## KYSiSe4 (P21)
r2SCAN+rVV10 results
Bader volume averaged over K sites: 22.0 Å3
Bader volume averaged over Y sites: 15.5 Å3
Bader volume averaged over Si sites: 7.7 Å3
Bader volume averaged over Se sites: 36.7 Å3

## RhZrTe2 (P21/c, #14)
r2SCAN+rVV10 results
per-atom electron population of the occupied Rh(4d) states: 8.3
DOS-weighted average of E − EF over occupied Rh 4d states: -2.68 eV
per-atom electron population of the occupied Zr(4d) states: 3.0
DOS-weighted average of E − EF over occupied Zr 4d states: -2.50 eV
per-atom electron population of the occupied Te(5s) states: 1.8
DOS-weighted average of E − EF over occupied Te 5s states: -11.44 eV

## colemanite (CaB3O4(OH)3·H2O)
r2SCAN shifted to the HSE06 gap results
direct-transition absorption onset at α = 1 × 10⁴ cm⁻¹: 8.02 eV
calculated optical absorption onset relative to Eg: 0.41 eV
direct-transition absorption onset at α = 10 × 10⁴ cm⁻¹: 8.99 eV
absorption coefficient at 589 nm from direct transitions: 0.00 per μm
theoretical maximum power conversion efficiency of a 0.5 μm thick solar cell from direct absorption: 0.0 %

## Ga2GeO4 (Ama2, #40)
DFT (r2SCAN) results
incompressibility: 52 GPa

## ordered ZnGe0.5Si0.5N2 (P21, #4)
GW (G0W0@r2SCAN) results
calculated direct band gap: 4.45 eV
VBM quasiparticle weight Z: 0.79
Z_CBM: 0.82
calculated band gap with SOC: 4.45 eV
calculated lowest direct bandgap including spin-orbit interaction: 4.45 eV

## Zr8RhPd3 (P4/mmm, #123)
DFT (r2SCAN) results
4d-projected local density of states at the Fermi level per eV per zirconium atom: 0.70
4d-projected local density of states at the Fermi level per eV per rhodium atom: 0.65
4d-projected local density of states at the Fermi level per eV per palladium atom: 0.26

## MnAl (manganese aluminum) (P4/nmm, #129)
DFT (r2SCAN) results
interband imaginary permittivity ε″ at 3 eV: 16
interband imaginary permittivity ε″ at 5 eV: 11

## Cs2SnAs2O6 (P-3m1, #164)
DFT (r2SCAN) results
Bader volume averaged over Cs sites: 33.3 Å3
Bader volume averaged over Sn sites: 10.3 Å3
Bader volume averaged over As sites: 13.6 Å3
Bader volume averaged over O sites: 15.3 Å3

## Ca2Cu5Au5 (Pmmm)
DFT (r2SCAN) results
nearest-neighbour spacing d(Cu–Cu): 2.58 Å
distance between the nearest copper and gold atoms: 2.63 Å
distance between the nearest calcium and gold atoms: 2.96 Å

## Sr3MgIrO6 (R-3c, #167)
DFT (r2SCAN) results
distance between the nearest iridium and oxygen atoms: 2.02 Å
distance between the nearest magnesium and oxygen atoms: 2.17 Å
distance between the nearest strontium and oxygen atoms: 2.47 Å

## Sc2PdCuAl4 (Amm2, #38)
DFT (r2SCAN) results
volume-normalized absorption cross section of a small nanosphere in water (400–700 nm): 16 μm²/μm³
volume-normalized absorption cross section of a small nanosphere in water (700–1350 nm): 4.1 μm²/μm³

## Y5GeAs4 (I4/m)
DFT (r2SCAN) results
interband imaginary permittivity ε″ at 3 eV: 7.8
interband imaginary permittivity ε″ at 5 eV: 9.1

## Cs2CmBr6 (P-3m1, #164)
hybrid DFT (HSE06) results
calculated band gap in one spin channel: 5.43 eV

## Y3Pt4Ge2 (C2/m, #12)
DFT (r2SCAN) results
perceptual lightness L*: 72
CIELAB a*: 8
b* value: 1
C*: 8

## CaSc2In3 (P4/mmm, #123)
DFT (r2SCAN) results
perceptual lightness L*: 80
CIELAB a*: -2
b* value: 3
C*: 4

## Ag5Sn (C2, #5)
DFT (r2SCAN) results
interband imaginary permittivity ε″ at 3 eV: 5.0
interband imaginary permittivity ε″ at 5 eV: 4.1

## Tl3La2USe6 (C2/m, #12)
r2SCAN+rVV10 results
net magnetization: 0.00 Bohr magnetons per atom

## Au4SiBi (Cmcm, #63)
DFT (r2SCAN) results
interband imaginary permittivity ε″ at 3 eV: 12
interband imaginary permittivity ε″ at 5 eV: 5.9

## CeCrS3 (Pnma, #62)
DFT (r2SCAN) results
valence-band effective DOS at 300 K: 4.8e+20 cm^-3
energy offset ΔE to the next same-spin valence band: 0.00 eV
magnitude of the VBM offset between spin channels: 0.02 eV

## Ca2Pd4GeSb3 (P-4m2, #115)
DFT (r2SCAN) results
incompressibility: 88 GPa

## Tl6CdCl8 (Fm-3m, #225)
DFT (r2SCAN) results
electronic band gap at the r2SCAN level without SOC: 2.82 eV

## LaHf2Sn (Cmcm)
DFT (r2SCAN) results
shear modulus G: 43.4 GPa
Young modulus: 109 GPa
transverse contraction ratio: 0.26
crystallographic density Dx: 9.30 g/cm^3
K: 74.1 GPa
universal anisotropy factor AU: 0.70

## Mg2SiO4 (Fd-3m)
DFT (r2SCAN) results
EFG Vzz (Mg): 1.35 ×10²¹ V/m²
electric field gradient asymmetry η at the magnesium nucleus: 0.00
absolute value of the nuclear quadrupole coupling constant of magnesium: 6.47 MHz
highest zero-field quadrupole resonance frequency of the Mg nuclei: 1.94 MHz
EFG Vzz (Si): 0.00 ×10²¹ V/m²
EFG Vzz (O): 8.36 ×10²¹ V/m²
experimental value: Mg2SiO4 (Pnma): quadrupole coupling = 4.996 MHz (for Mg, for ²⁵Mg, the larger of two sites' couplings, by nuclear magnetic resonance, on a single crystal)

## Zr2Ru5GeB2 (P4/mbm, #127)
DFT (r2SCAN) results
interband imaginary permittivity ε″ at 3 eV: 21
interband imaginary permittivity ε″ at 5 eV: 14

## LaYGaGe (Amm2, #38)
DFT (r2SCAN) results
incompressibility: 68 GPa

## LaCo6Si6 (P6/mmm, #191)
DFT (r2SCAN) results
interband imaginary permittivity ε″ at 3 eV: 14
interband imaginary permittivity ε″ at 5 eV: 16

## B2 DyCd
DFT (r2SCAN) results
interband imaginary permittivity ε″ at 3 eV: 11
interband imaginary permittivity ε″ at 5 eV: 3.7

## La6Ir3In (P21/m), 193Ir Mössbauer spectrum
DFT (r2SCAN) results
average isomer shift relative to Ir metal: 3.48 mm/s

## Rb3CeAc2Se6 (C2/m, #12)
r2SCAN+rVV10 results
convex hull distance ΔE_hull: 3 meV per atom
cohesive energy per atom: 4.62 eV per atom
crystallographic density Dx: 5.25 g/cm^3
formation energy per atom including spin-orbit coupling: -2.061 eV per atom

## ZnInVCl6 (C2, #5)
r2SCAN+U+rVV10 results
μ_0M_s: 0.10 T

## Ba2SrS3 (P-3m1, #164)
r2SCAN+rVV10 results
Pugh's ratio B/G: 1.69
longitudinal sound velocity: 4.60 km/s
shear wave velocity: 2.65 km/s
Debye velocity: 2.94 km/s
Debye temperature: 279 K
glass limit of κ_lat: 0.56 W/m·K

## BaGaH5 (P21, #4)
r2SCAN shifted to the HSE06 gap results
direct-transition absorption onset at α = 1 × 10⁴ cm⁻¹: 4.55 eV
calculated optical absorption onset relative to Eg: 0.38 eV
direct-transition absorption onset at α = 10 × 10⁴ cm⁻¹: 4.99 eV
absorption coefficient at 589 nm from direct transitions: 0.00 per μm
theoretical maximum power conversion efficiency of a 0.5 μm thick solar cell from direct absorption: 0.0 %